DFT results

DyPSe4 (P-1) by r²SCAN+rVV10 (remark: 4f levels left out) => calculated Eg 1.4 eV
monoclinic C₅H₉ClN₆O₂ (#4) by DFT-HSE06 => calculated Eg 3.8 eV
rhombohedral lithium terbium dysprosium telluride (Li₄TbDy₃Te₈) (#166) by r²SCAN+rVV10 (remark: 4f levels left out) => calculated Eg 1.2 eV
rhombohedral potassium thallium nickel bromide (K₃Tl₃NiBr₈) (#166) by DFT-HSE06 => calculated Eg 3.1 eV
TiV (P4/nmm) by DFT-r2SCAN => calculated Eg 0.0 eV
Ce4O4Br3Cl (Amm2) by DFT-HSE06 => calculated Eg 3.2 eV
monoclinic lead cobalt plutonium oxide (Pb₂CoPuO₆) (#12) by DFT-HSE06 => calculated Eg 1.8 eV
HoFe6Ga6 (Immm) by DFT-r2SCAN (remark: 4f levels left out) => calculated Eg 0.0 eV
tetragonal lanthanum iron cobalt silicide (LaFeCoSi₂) (#119) by DFT-HSE06 => calculated Eg 0.0 eV
monoclinic barium calcium fluoroborate (#8) by DFT-r2SCAN => calculated Eg 4.5 eV
C12H12CdI2N2 (C2/c) by DFT-HSE06 => calculated Eg 3.2 eV
monoclinic ordered K₁.₅Li₀.₅NpS₃ (#12) by DFT-HSE06 => calculated Eg 2.5 eV
monoclinic Ca-Mg-Sn compound CaMgSn (#11) by DFT-HSE06 => calculated Eg 0.3 eV
monoclinic TlInCr₂O₈·2H₂O (#12) by DFT-HSE06 => calculated Eg 3.3 eV
orthorhombic calcium titanium nitride (CaTiN₂) (#33) by DFT-HSE06 => calculated Eg 3.1 eV
triclinic yttrium gallium sulfide (Y₅GaS₉) (#2) by DFT-HSE06 => calculated Eg 2.8 eV
tetragonal Ba₄SiP₄ (#137) by DFT-HSE06 => calculated Eg 1.0 eV
La4GeSb2 (I-42d) by r²SCAN+rVV10 => calculated Eg 0.0 eV
Ni2In-type rubidium sulphide by DFT-HSE06 => calculated Eg 3.1 eV
trigonal BaTiTeO₆ (#149) by GW (G₀W₀@r²SCAN) => calculated Eg 4.9 eV
rhombohedral rubidium molybdenum selenide (RbMo₆Se₇) (#148) by DFT-HSE06 => calculated Eg 0.0 eV
monoclinic palladium copper telluride (Pd₆CuTe) (#12) by DFT-r2SCAN => calculated Eg 0.0 eV
double perovskite Ca₂InSbO₆ by DFT-HSE06 => calculated Eg 4.1 eV [expt.: band gap = 4.5 eV (powder, diffuse reflectance)]
Y3MgSc3S8 (R-3m) by DFT-HSE06 => calculated Eg 0.0 eV
triclinic C₁₉H₁₇ClO₂ (#2) by DFT-HSE06 => calculated Eg 3.9 eV
Ga5As2PS3 (Pmm2) by GW (G₀W₀@r²SCAN) => calculated Eg 2.3 eV
Cs2PbCu2Cl6 (C2/m) by DFT-HSE06 => calculated Eg 3.3 eV
orthorhombic copper indium hafnium telluride (CuInHfTe₃) (#63) by DFT-HSE06 => calculated Eg 0.4 eV
pyrochlore Mn₂Sc₂O₇ by DFT-HSE06 => calculated Eg 2.9 eV
Rb5TlI6 (C2/m) by DFT-HSE06 => calculated Eg 4.7 eV
cubic Sc-Pd-Pt-Ga compound ScPdPtGa (#216) by DFT-r2SCAN => calculated Eg 0.0 eV
orthorhombic ordered LaAs₀.₇₅P₀.₂₅ (#65) by DFT-HSE06 => calculated Eg 0.0 eV